Computed values

In the lab, LaCuOTe (P4/nmm) shows a band gap of 2.4 eV (powder, optical measurement).
Task: estimate the optB86b-vdW result for LaCuOTe [#129].
Answer: computed smallest direct band-gap energy E_g,dir 1.19 eV

In experiments on Mn3Al2Si3O12 (Ia-3d), the shear modulus is 93.35 GPa (garnet, 298 K, Hill average from single-crystal constants, resonance), the Poisson's ratio is 0.274 (garnet, single crystal, 298 K, Hill average of single-crystal constants, resonance), the C11 is 309.5 GPa (spessartite, garnet, single crystal, 298 K, 95 mol% spessartite) and the C12 is 113.5 GPa (spessartite, garnet, single crystal, 298 K, 95 mol% spessartite).
Q: What does r2SCAN+D3 give for Mn3Al2Si3O12 [#230] (remark: D3 may have made this false)?
A: The isotropic modulus of rigidity is 95.9 GPa, the isotropic modulus of elasticity E is 245 GPa, the isotropic Poisson's ratio is 0.277, the elastic modulus C11 is 316 GPa, the elastic modulus C12 is 117 GPa and the elastic modulus C13 is 117 GPa.

Q: What does r2SCAN+D4 give for B2 HoRh (remark: 4f moments left out)?
A: The magnetization M is 0.00 Bohr magnetons per atom.

Measurements on Rh2FeSn (I4/mmm) find a = 4.15, c = 6.91 Å.
Task: estimate the vdW-DF-cx result for Rh2FeSn [I4/mmm].
Answer: lattice constant a 4.091 Å and c 7.024 Å

In experiments on IrO2 (P42/mnm), the volume is 10.68 Å³/atom (diffraction).
Task: estimate the HSE06+D3 result for rutile-type IrO2.
Answer: cell volume per atom 10.4 Å3/atom

Task: estimate the r2SCAN0 result for BaTe4O9 [C2/c].
Answer: computed band gap 5.44 eV

Task: estimate the revPBE+D3 result for K2Mo2O7 [#2].
Answer: lattice constant a 7.019 Å, b-axis lattice constant 7.306 Å, c 7.644 Å, lattice angle α 81.69 deg, unit-cell angle β 69.41 deg and lattice angle γ 86.17 deg

In the lab, NaBiO3 (R-3) shows a = 5.567, c = 15.989 Å (ilmenite, powder neutron diffraction).
Q: What does vdW-DF2 give for ilmenite NaBiO3 [R-3]?
A: The lattice constant a is 5.785 Å and the c is 16.067 Å.

In experiments on CdP4 (P21/c), a = 5.27, b = 5.19, c = 7.66 Å (X-ray diffraction, on the paper's own axes).
Q: What does revPBE give for CdP4 [#14]?
A: The lattice constant a is 5.383 Å, the b-axis lattice constant is 5.252 Å, the c is 7.770 Å and the unit-cell angle β is 99.42 deg.

Q: What does revPBE+D3 give for LuNi2B2C [#139]?
A: The cell volume per atom is 10.2 Å3/atom.

When Pb4Ga4GeS12 (P-421c) is measured, the band gap is 2.35 eV (optical spectrum).
Q: What does vdW-DF2 give for Pb4Ga4GeS12 [#114]?
A: The computed smallest direct band-gap energy E_g,dir is 2.21 eV.

When AgInTe2 (I-42d) is measured, the smallest direct gap is 1.12 eV (300 K, absorption).
Q: What does DFT-PBE give for AgInTe2 [#122]?
A: The computed smallest direct band-gap energy E_g,dir is 0.05 eV.

Task: estimate the vdW-DF-cx result for CrOCl [#59].
Answer: cell volume per atom 15.9 Å3/atom

As measured, Nd2CuO4 (I4/mmm) has an ordered moment of 0.46 μB (for Cu, neutron scattering).
Q: What does DFT-PBEsol give for T′-phase Nd2CuO4 (remark: 4f moments left out)?
A: The μ_spin(Cu) is 0.00 Bohr magnetons.

Q: What does vdW-DF-cx give for PbFeO(BO3) [Pnma]?
A: The elastic modulus C33 is 149 GPa, the elastic modulus C44 is 66.2 GPa and the elastic modulus C66 is 31.7 GPa.

Measurements on FeSi (P213) find a C44 of 125.2 GPa (single crystal, 300 K).
Q: What does DFT-r2SCAN give for epsilon-FeSi?
A: The elastic modulus C33 is 371 GPa, the elastic modulus C44 is 140 GPa and the elastic modulus C66 is 140 GPa.

Q: What does B3LYP give for brucite Mg(OH)2 [P-3m1]?
A: The computed smallest direct band-gap energy E_g,dir is 6.24 eV.

As measured, YN (Fm-3m) has a volume of 14.65 Å³/atom (diffraction).
Task: estimate the vdW-DF2 result for rock-salt YN [Fm-3m].
Answer: cell volume per atom 15.5 Å3/atom

Q: What does DFT-PBEsol give for BaTi4O9 [Pmmn]?
A: The cell volume per atom is 12.3 Å3/atom.

Experiment gives WB (I41/amd) a bulk modulus of 381 GPa (powder, radial X-ray diffraction in a diamond anvil cell to 36 GPa).
Task: estimate the vdW-DF2 result for alpha-WB [#141].
Answer: bulk modulus B 306 GPa

Q: What does B3LYP give for perovskite RbCoF3?
A: The cell volume per atom is 14.6 Å3/atom.

Task: estimate the DFT-HSE06 result for wolframite-type MnMoO4 (on the r2SCAN+D4 structure) (remark: on the structure from r²SCAN+D4).
Answer: high-frequency dielectric constant 6.30

In the lab, NaVSi2O6 (C2/c) shows a bulk modulus of 114.7 GPa (single crystal, single-crystal XRD in diamond-anvil cell to 11 GPa).
Q: What does HSEsol give for natalyite (NaVSi2O6)?
A: The bulk modulus B is 129 GPa.

Task: estimate the r2SCAN0 result for BiCdO2Cl [#11] (on the r2SCAN+rVV10 structure).
Answer: computed band gap 5.20 eV

Experiment gives SrF2 (Fm-3m) a bulk modulus of 69.87 GPa (fluorite, single crystal, from stiffness constants).
Q: What does DFT-HSE06 give for cubic SrF2 [Fm-3m]?
A: The bulk modulus B is 70 GPa.

Q: What does B3LYP give for Ga2SnGeS6 [#43]?
A: The computed smallest direct band-gap energy E_g,dir is 2.24 eV.

In experiments on YbSe (Fm-3m), the formation enthalpy is -443.9 kJ/mol (298 K).
Task: estimate the LAK result for rock-salt YbSe [Fm-3m].
Answer: heat of formation -2.12 eV/atom

As measured, LaNi5 (P6/mmm) has a = 5.016, c = 3.983 Å (CaCu5 type, powder, refined composition La0.98Ni5.03, neutron diffraction).
Q: What does optB88-vdW give for CaCu5-type LaNi5?
A: The lattice constant a is 4.995 Å and the c is 3.973 Å.

Experimentally, PbSe (Fm-3m) has a static permittivity of 206 (NaCl type, 300 K).
Task: estimate the DFT-PBE result for rocksalt PbSe [#225].
Answer: ε(0) 370.0

Task: estimate the optB88-vdW result for B6O [R-3m].
Answer: elastic modulus C33 458 GPa, elastic modulus C44 178 GPa and elastic modulus C66 232 GPa

Task: estimate the DFT-PBE result for chalcopyrite CuGaS2 (remark: the highest polar mode's).
Answer: TO(Γ) frequency 339 cm-1

As measured, LaPdBi (F-43m) has a Young's modulus of 83 GPa (half-Heusler, polycrystal, spark plasma sintered, PEM).
Task: estimate the HSE06+D3 result for half-Heusler LaPdBi.
Answer: isotropic modulus of rigidity 43.4 GPa, isotropic modulus of elasticity E 112 GPa, isotropic Poisson's ratio 0.291, elastic modulus C11 161 GPa, elastic modulus C12 53.6 GPa and elastic modulus C13 53.6 GPa